HgZnSTe in No. 156 by DFT-LDA => volume 25.9 Å^3/atom
AlBN2 in No. 51 by DFT-LDA (remark: doubtful: it includes the strain energy of another functional's geometry) => enthalpy of formation -1.23 eV/atom
CsCuSnN2 (cesium copper tin nitride) in No. 115 by PBE+D3 (remark: doubtful: it includes the strain energy of another functional's geometry) => enthalpy of formation 0.47 eV/atom
SnSi3 (tin silicide) in No. 63 by PET-OMat-S (machine-learned potential) => volume 23.8 Å^3/atom
AlB2-type yttrium diboride, (0001) biaxial strain, ε = +1% by DFT (PBE) => volume 12.3 Å^3/atom; vs measured: unstrained YB2 (P6/mmm): volume = 12.12 Å³/atom (diffraction)
Sr3Nb2O8 (strontium niobium oxide) in No. 166 by r2SCAN meta-GGA => enthalpy of formation -3.15 eV/atom
MoWCO in No. 156 by DFT (PBE) => bulk modulus B0 245 GPa
ZrNb2MoN4 in P2/m, +0.8% uniaxial strain along [010] by MACE-MPA-0 (machine-learned potential) => volume 11.1 Å^3/atom
TaNbN2 (tantalum niobium nitride) in No. 123 by DFT (PBEsol) => density of electronic states g(E) within roughly 0.2 eV on either side of the Fermi level 0.412 states/eV per atom, mean magnitude of the group velocity on the Fermi surface 8.478 10⁵ m/s
BaTaO3 in Pm-3m by DFT-LDA => density of electronic states g(E) within roughly 0.2 eV on either side of the Fermi level 0.225 states/eV per atom, G_VRH 105.8 GPa, isotropic Young's modulus in the Voigt–Reuss–Hill (VRH) scheme 271.7 GPa, elastic constant C11 414.0 GPa, elastic constant C12 108.6 GPa, elastic constant C44 82.40 GPa
MgSn2O3 (magnesium tin oxide), nanosheet by r2SCAN meta-GGA => valence band maximum below the vacuum level 5.16 eV
Sc5In2N7 in R-3m, +2.25% biaxial strain in the (0001) plane by PET-OMat-S (machine-learned potential) => volume 12.4 Å^3/atom
ScYAl2O6 (scandium yttrium aluminum oxide) in No. 155 by SevenNet-l3i5 (machine-learned potential) => enthalpy of formation -3.21 eV/atom
In3AlAs3P in R3m by PET-OMat-S (machine-learned potential) => volume 27.2 Å^3/atom
Y3Sc4N7 (yttrium scandium nitride) in No. 166, ordered R-3m structure with 14% unlike-atom pairs by DFT (PBE) => volume 12.9 Å^3/atom
Fe3Co2 in Fmmm, +2.25% biaxial strain in the (001) plane, other dimensions held by DFT (PBEsol) => magnetic moment per atom 2.20 μ_B/atom
InCuO (indium copper oxide) in No. 67 by DFT-LDA => volume 16.1 Å^3/atom
Sc2Se2Te, nanosheet by DFT (PBEsol) => valence band maximum below the vacuum level 5.62 eV
WC-type niobium(III) nitride by vdW-DF-cx => computed energy band gap 0.00 eV; vs measured: NbN (Fm-3m): band gap = 0 eV (a metal, no gap)
CdI2, sheet by PW91 => conduction-band effective mass 0.50 m₀
Mg2Cd4S5Se in No. 156 by DFT (PBE) => enthalpy of formation -0.87 eV/atom
SrPbHf2O6 (strontium lead hafnium oxide) in No. 225, constrained to the SrCaHf2O6 lattice by SCAN => conduction-band effective mass 0.37 m₀
RhCo4Ni in P3m1 by PET-OMat-S (machine-learned potential) => lowest optical-branch frequency at the BZ center (negative for an imaginary mode) 71.37 cm⁻¹
TaWPt2Te8 in P2/m by PET-MAD-S 1.6 (machine-learned potential) => volume 27.5 Å^3/atom
In2AlP2Sb in No. 44, (100) biaxial strain, ε∥ = +1.5%, ε⊥ = 0 by PET-OMAD-S (machine-learned potential) => E_strain 5.237 meV atom⁻¹, average in-plane stress (σxx + σyy)/2 (tensile > 0) 2.028 GPa
NaReO4 in I41/a by DFT (PBE) => ρ 5.074 g/cm³, lattice parameter a 5.504 angstrom, lattice parameter c 11.81 angstrom, ⟨d⟩ from the Na site to its 8 NNs 2.647 angstrom; vs measured: density = 5.39 g/cm³ (298 K), a = 5.36, c = 11.72 Å (scheelite type)
RuCuAl in F-43m by DFT (PBE) (remark: doubtful) => polycrystalline P-wave velocity 4.806 km/s, polycrystalline shear wave velocity 1.343 km/s, elastic Debye temperature θD 183.9 K
Au-Cu-Sn compound Au2CuSn3 in No. 12, +1% strain applied along the [010] axis by DFT (PBEsol) => maximum first-shell Cu–neighbour separation r_max 2.743 angstrom, strain averaged over the two transverse directions -0.424 %
Sb2Se2Te in No. 166 by HSEsol => computed energy band gap 0.66 eV
HfZr3C3N in No. 160, (0001) biaxial strain, ε = +1.6% by DFT (PBEsol) => volume 12.7 Å^3/atom
Au-Sn-Cu-Al compound Au3Sn2Cu2Al2 in No. 156 by r2SCAN meta-GGA => density of electronic states g(E) within roughly 0.2 eV on either side of the Fermi level 0.298 states/eV per atom
willemite-II trisilicon tetranitride in No. 220 by PBE+D3(BJ) => computed energy band gap 4.04 eV; vs measured: Si3N4 (amorphous): band gap = 5.0 eV (stoichiometric)